{"compound": "Ga2NP", "space_group": "P-4m2, no. 115", "method": "DFT-PBE", "density ρ [g/cm^3]": 4.794, "average nearest-neighbor distance [Å]": 2.128, "unit-cell parameter a [Å]": 3.568, "lattice parameter c [Å]": 5.020, "average distance from the Ga site to its 4 nearest neighbors [Å]": 2.188}
{"compound": "Sn4SSe7", "space_group": "Pm, no. 6", "method": "PBE+D3(BJ)", "density ρ [g/cm^3]": 5.543, "average nearest-neighbor distance [Å]": 2.583, "unit-cell parameter a [Å]": 6.741, "b [Å]": 4.205, "lattice parameter c [Å]": 11.20, "lattice angle β of the conventional cell [deg]": 90.37}
{"compound": "In", "space_group": "I4/mmm", "system": "+1.5% biaxial strain in the (001) plane", "method": "DFT-PBE", "density ρ [g/cm^3]": 6.857, "average nearest-neighbor distance [Å]": 3.359, "lab value": "unstrained In (distorted ccp, I4/mmm): density = 7.31 g/cm³"}
{"compound": "B2 TiAu", "space_group": "Pm-3m, no. 221", "method": "DFT-PBE", "density ρ [g/cm^3]": 11.60, "average nearest-neighbor distance [Å]": 2.834, "unit-cell parameter a [Å]": 3.272, "average distance from the Au site to its 8 nearest neighbors [Å]": 2.834, "lab value": "a = 3.254 Å (diffraction)"}
{"compound": "TiO2", "space_group": "P6222, no. 180", "method": "DFT-r2SCAN", "density ρ [g/cm^3]": 2.234, "average nearest-neighbor distance [Å]": 1.812, "unit-cell parameter a [Å]": 5.720, "lattice parameter c [Å]": 6.286, "shortest Ti–X distance (X any atom) [Å]": 1.812, "lab value": "TiO2 (rutile, P42/mnm): density = 4.25 g/cm³ (from X-ray cell)"}
{"compound": "In2GaAlS6", "space_group": "R3, no. 146", "system": "R3 order with 62% unlike pairs", "method": "DFT-PBEsol", "density ρ [g/cm^3]": 4.381, "average nearest-neighbor distance [Å]": 2.435, "unit-cell parameter a [Å]": 6.324, "lattice parameter c [Å]": 34.05}
{"compound": "InAl2As2Sb", "space_group": "Imm2, no. 44", "method": "DFT-PBEsol", "density ρ [g/cm^3]": 4.610, "average nearest-neighbor distance [Å]": 2.525, "unit-cell parameter a [Å]": 4.204, "b [Å]": 12.69, "lattice parameter c [Å]": 5.947, "average distance from the In site to its 4 nearest neighbors [Å]": 2.704}
{"compound": "Sr2NbTiO6", "space_group": "I4/m, no. 87", "method": "DFT-PBEsol", "density ρ [g/cm^3]": 5.535, "average nearest-neighbor distance [Å]": 2.111, "unit-cell parameter a [Å]": 5.579, "lattice parameter c [Å]": 7.942, "average distance from the Nb site to its 6 nearest neighbors [Å]": 1.996}